compound & space group & case & method & remark & result & experiment \\
\hline
LaFe3Ge2 & P63/mmc & neutral O interstitial, 36-atom cell, from the pure elements & r2SCAN+rVV10 & doubtful: the cell's symmetry or starting geometry may have kept it from a lower structure & energy of formation -3.55 eV & - \\
Zr3TaN & Pm-3m & - & r2SCAN & - & near-Fermi-level density of states (DOS, window half-width ≈ 0.4 eV) 0.622 states/eV per atom & - \\
Pd6InSb & P-6m2 & neutral antimony on the palladium site (Sb_{Pd}) (site 2 of 2), 24-atom cell & HSEsol & - & near-Fermi-level density of states (DOS, window half-width ≈ 0.4 eV) 0.356 states/eV per atom & - \\
barium chromate & I4_1/amd & - & r2SCAN & - & atomic volume 17.8 Å³ per atom & BaCrO4 (Pnma): volume 15.38 Å³/atom (diffraction) \\
Ca2GaAl2 & C2/m & (010) surface, 4.5 Å film & HSE06 & - & workfunction 3.21 eV & - \\
ScBiSb2Se6 & Cm & freestanding sheet, 2 layers & HISS & - & theoretical electronic band gap 0.94 eV & - \\
BaSr4Ca (110) & P4/mmm & 10.0 Å film & HSE06 & doubtful: the cells may differ in a second way, such as a distortion that only some of them made, so their differences needn't come from the stated change & workfunction 2.50 eV & - \\
Cs2BaThS4 & P2/m & As substituting for S (next to 1 Th), 25% As & HSE06 & - & theoretical energy gap between occupied and unoccupied states 0.000 eV & - \\
Sn6SiO8 & I-4m2 & Re substituting for Sn, 1 in 12 & DD-RSH-CAM & - & M_tot per cell 1 μB; largest single-site spin moment (m_max) 1.024 μB & - \\
Cd3ZnSe3Te (010) & Cm & 10.7 Å film & r2SCAN & - & VBM depth below vacuum 5.86 eV & - \\
CeNiZn (10-10) & P-62m & 5.9 Å film & PBEsol & - & workfunction 2.81 eV & - \\
CaScPt2Ga2 & P-3m1 & neutral scandium on the platinum site (Sc_{Pt}), 36-atom cell, from the pure elements & MS-PBEl & doubtful: it includes the strain energy of another functional's geometry & energy of formation 2.67 eV & - \\
monoclinic Sn₃Si₅ & Pm & Er on the Sn site (site 1 of 3), 1 of 12 replaced & HISS & - & theoretical widest DOS gap near the Fermi level E_F 0.393 eV; theoretical energy gap between occupied and unoccupied states 0.000 eV & - \\
Nb3W2Mo4 & P-3m1 & - & r2SCAN & - & atomic volume 16.4 Å³ per atom & - \\
Ca2Cu4AlGe3 & P-4m2 & neutral missing germanium atom (v_{Ge}) (5-fold site), 30-atom cell, from the pure elements & PBEsol & - & energy of formation 2.30 eV & - \\
Ir2Ga & P2/m & neutral H interstitial, 24-atom cell, Ga-rich & SOGGA & doubtful: it includes the strain energy of another functional's geometry & energy of formation 0.31 eV & - \\
Pt2B (010) & Fddd & 6.4 Å film & HSE06 & - & workfunction 5.43 eV & - \\
Cd4FeOSe4 & I-4 & - & r2SCAN & - & length of lattice vector a 9.121 Å; lattice parameter c 5.910 Å; calculated density 5.657 g cm⁻³; average nearest-neighbour interatomic distance 2.330 Å; smallest interatomic separation 2.213 Å & - \\
MgTbNi (001) & Cmcm & 5.9 Å film & SevenNet-0 (machine-learned potential) & - & surface energy per unit area 0.90 J m-2 & - \\
EuHgSnS4 & Ama2 & - & PBEsol & - & near-Fermi-level density of states (DOS, window half-width ≈ 0.4 eV) 1.322 states/eV per atom; spin polarisation of the electronic states near the Fermi level 88.18 %; largest single-site spin moment (m_max) 6.748 μB & - \\
NbFeIrNi & Pmmm & - & PBEsol & - & near-Fermi-level density of states (DOS, window half-width ≈ 0.4 eV) 0.661 states/eV per atom; spin polarisation of the electronic states near the Fermi level -36.35 %; largest single-site spin moment (m_max) 1.772 μB & - \\
Ni2GaP (010) & P2_1/c & 8.4 Å film & MACE-MPA-0 (machine-learned potential) & - & surface energy per unit area 1.25 J m-2 & - \\
Hf2Nb2CN2 (010) & Imm2 & 11.2 Å film & PET-OMat-S (machine-learned potential) & - & surface energy per unit area 1.47 J m-2 & - \\
lead polonide (110) & Fm-3m & 13.9 Å film & r2SCAN & - & VBM depth below vacuum 4.71 eV & - \\